compound; space group; system; theory; remark; highest Γ-point phonon frequency [cm^-1]; observed
P₂SSe₂; C2/m, monoclinic; -; PET-OMAD-S+D3(BJ) (machine-learned potential); "doubtful: it relaxed to a cell whose proportions differ from the given one's by over 8%; without LO-TO splitting"; 421; -
Zn3SnTe4; I-42m; -; DFT (PBEsol); without LO-TO splitting; 185; -
Ti₅Si; R32, rhombohedral; -; HISS; without LO-TO splitting; 409; -
Mg3Rh2Cu; Cmmm; -; r2SCAN meta-GGA; without LO-TO splitting; 339; -
1T-VS₂; -; +3.38% shear strain between [11-20] and [0001]; r2SCAN+D3(BJ); without LO-TO splitting; 397; unstrained VS2 (P-3m1): highest zone-centre phonon = 390 cm⁻¹ (powder, 5 K, far-infrared absorption in a CsI pellet)
Mg3Hg3Se2S4; Cm; -; DFT (PBEsol); without LO-TO splitting; 345; -
3R-MoS₂; R3m, rhombohedral; -; rVV10; without LO-TO splitting; 441; MoS2 (P63/mmc): highest zone-centre phonon = 470 cm⁻¹ (300 K, infrared reflectivity)
Sc3S2; R-3m; -; HSE06 hybrid DFT; without LO-TO splitting; 339; -